trigonal Ba<sub>5</sub>Nb<sub>4</sub>O<sub>15</sub> (P-3m1), ion: Cu, by: interstitial, directions: 1
functional: r2SCAN (on a learned potential's structures, which DFT didn't relax again where its forces were small, with any size correction from that potential's own relaxations)
Cu interstitial migration barrier: 1.46 eV

orthorhombic PtAl<sub>12</sub> (Cmmm)
functional: DFT-r2SCAN
crystallographic density D<sub>x</sub>: 4.05 g cm⁻³
energy above the convex hull of competing phases: 42 meV atom⁻¹
cohesive energy: 3.94 eV atom⁻¹
density of states at the Fermi level: 0.33 per eV per atom

10^17.5 cm⁻³ As-doped ZnTe from growth at 450 °C and anion share 0.3
functional: VASP (PBEsol with hybrid band edges)
remark: in holes, at the solubility limit
log10 of the doping limit per cubic centimeter: 17.67

Mg2Ir2Al (I4/mmm)
functional: DFT-r2SCAN
crystallographic density D<sub>x</sub>: 9.98 g cm⁻³
energy above the convex hull of competing phases: 19 meV atom⁻¹
cohesive energy: 4.91 eV atom⁻¹
density of states at the Fermi level: 0.17 per eV per atom

ZrGeSi (Cmcm)
functional: DFT-r2SCAN
formation energy from the elements: -0.65 eV atom⁻¹

orthorhombic Mg<sub>2</sub>In(001) surface (Cmcm)
functional: DFT-r2SCAN
specific surface energy: 0.44 J/m2

CsCl-type LaTl(111) surface (Pm-3m)
functional: DFT-PBE
specific surface energy: 0.76 J/m2

rhombohedral Cu<sub>2</sub>Al<sub>3</sub>Ge (R3m)
functional: DFT-r2SCAN
formation energy from the elements: -0.13 eV atom⁻¹

Ag on 3-plane MgS on GaP(110)
functional: our DFT code (r2SCAN)
n-type SBH: 1.82 eV

Ge with 10% Si, doped with 10^20.45 cm⁻³ Ga and 10^20 cm⁻³ Sb, grown at 900 °C
functional: HSE (25% exact exchange in Si, 33% in Ge)
acceptor ionisation energy: 0.0140 eV

20% GaAs-alloyed GaSb:Ge (N_Ge = 10^15.3 cm⁻³, T<sub>growth</sub> = 550 °C, anion share = 0.42)
functional: VASP (PBEsol)
base-10 logarithm of the hole concentration per cm³: 18.58
acceptor ionisation energy: 0.0139 eV
log₁₀(compensating charge density/cm⁻³): 12.42
chemical-potential supersaturation: -1.13 eV

hexagonal LuIr<sub>3</sub>B<sub>4</sub> (P6<sub>3</sub>/m)
functional: DFT-r2SCAN
magnetic moment: 0.00 μ_B/atom

cubic Na<sub>2</sub>NiH<sub>6</sub> (Fm-3m)
functional: DFT-r2SCAN
magnetic moment: 0.00 μ_B/atom

Au3Th2BaSi3 (P-6m2)
functional: DFT-PBE
magnetic moment: 0.00 μ_B/atom

BaTiSi3O9 (P-6c2), ion: Cu, by: interstitial, directions: 3
functional: r2SCAN (on a learned potential's structures, which DFT didn't relax again where its forces were small, with any size correction from that potential's own relaxations)
E<sub>m</sub> (Cu_i, 3D): 1.77 eV

Zr2AlGeBi2 (P-4m2)
functional: DFT-r2SCAN
formation energy from the elements: -0.38 eV atom⁻¹

monoclinic Cu<sub>3</sub>Mg<sub>2</sub>TaO<sub>6</sub> (C2/m)
functional: DFT-HSE06
theoretical minimum vertical gap between the valence and conduction bands: 3.06 eV

CsCl-type NbRu
functional: DFT-r2SCAN
atomic volume: 15.8 Å^3/atom
experiment: volume = 16.14 Å³/atom (diffraction)

Ti3B2C2 (R-3m)
functional: DFT-PBEsol
magnetic moment: 0.00 μ_B/atom

ZrO<sub>2</sub> with a three-coordinate fluorine atom neighboring germanium and lanthanum at chemical potential Δμ(O) = −3.1 eV
functional: VASP (PBEsol, Makov-Payne)
remark: Fermi level 2 eV below the conduction edge
formation energy of the defect: 1.04 eV

rhombohedral NaYS<sub>2</sub> (R-3m), P<sub>S</sub> center
functional: r2SCAN, against HSE06's band edges
defect donor level below the conduction band edge: 2.66 eV
acceptor charge transition level referenced to the VBM: 1.30 eV
deepest defect energy level (above the VBM or below the CBM, whichever is closer): 1.30 eV

triclinic K<sub>4</sub>UO<sub>5</sub> (P-1), N<sub>O</sub> center
functional: r2SCAN, against HSE06's band edges
deepest defect energy level (above the VBM or below the CBM, whichever is closer): 2.01 eV
defect donor level below the conduction band edge: 3.10 eV
dopant acceptor level above the VBM: 2.01 eV

hexagonal Mg<sub>3</sub>BeAl<sub>8</sub>O<sub>16</sub> (P6<sub>3</sub>mc)
functional: DFT-r2SCAN
formation energy from the elements: -3.25 eV atom⁻¹

NiThN2 (P-421m), neutral N vacancy
functional: DFT-r2SCAN
total magnetic moment difference (cell with one vacancy minus perfect cell): 0.00 Bohr magnetons

10^18.8 cm⁻³ Ga-doped silicon grown at a temperature of 1100 °C
functional: VASP (PBEsol with hybrid band edges)
base-10 logarithm of the hole concentration per cm³: 18.71
log₁₀(compensating charge density/cm⁻³): 12.99

VV⁰ in 3C-SiC at (+2, +2, −2)% strain
functional: ΔSCF r2SCAN
0–0 transition energy: 0.8356 eV

hexagonal LiBaPd (P6<sub>3</sub>/mmc)
functional: DFT-r2SCAN
crystallographic density D<sub>x</sub>: 5.16 g cm⁻³
energy above the convex hull of competing phases: 47 meV atom⁻¹
cohesive energy: 2.93 eV atom⁻¹
density of states at the Fermi level: 0.69 per eV per atom

ilmenite NaBiO<sub>3</sub> (R-3)
functional: DFT-PBEsol
theoretical minimum vertical gap between the valence and conduction bands: 1.41 eV

hexagonal InTaS<sub>2</sub> (P-6m2)
functional: DFT-r2SCAN
crystallographic density D<sub>x</sub>: 7.14 g cm⁻³
energy above the convex hull of competing phases: -36 meV atom⁻¹
cohesive energy: 5.07 eV atom⁻¹
density of states at the Fermi level: 0.34 per eV per atom

trigonal BaTa<sub>2</sub>O<sub>6</sub> (P-31m)
functional: DFT-r2SCAN
formation energy from the elements: -3.27 eV atom⁻¹

GaAs with 1×10¹⁴ cm⁻³ Ge at +0.3% strain
functional: VASP (r2SCAN)
remark: the next with an even envelope
energy splitting to the next level: 12.3 meV

10^20.25 cm⁻³ Ag-doped SnSe from growth at 495 °C and anion share 0.5
functional: VASP (PBEsol with hybrid band edges)
base-10 logarithm of the hole concentration per cm³: 19.30
acceptor ionisation energy: 0.00916 eV
chemical-potential supersaturation: 0.432 eV